| formula | space group | case | experiment | method | result |
|---|---|---|---|---|---|
| InSe | C2/m | - | bulk modulus = 44 GPa (equation-of-state fit) | r²SCAN+D3(BJ) | B<sub>0</sub> 27 GPa |
| KBaBi | - | (11-20)-oriented film, thickness of about 12 Å, with substitution of the outermost K by Rb | - | DFT (r2SCAN) | electron affinity 2.23 eV |
| Ga<sub>2</sub>AlN<sub>2</sub>P | P6<sub>3</sub>mc, #186 | - | - | hybrid DFT (HSE06) | electronic DOS in a window of about ±0.4 eV centered on the Fermi energy 0.027 states/eV per atom; Voigt–Reuss–Hill shear modulus 81.08 GPa; VRH Young's modulus 204.5 GPa; stiffness matrix element C11 251.3 GPa; stiffness matrix element C12 88.46 GPa; stiffness matrix element C13 75.39 GPa |
| Nb<sub>2</sub>GeO<sub>6</sub> | Cc, #9 | Bi atom occupying a Nb lattice site (BiNb) (site 1 of 2), 12.5% Bi substitution | - | DFT (r2SCAN) | computed maximum bandgap in the neighbourhood of the Fermi energy 0.727 eV; computed E<sub>LUMO</sub> − E<sub>HOMO</sub> 0.727 eV |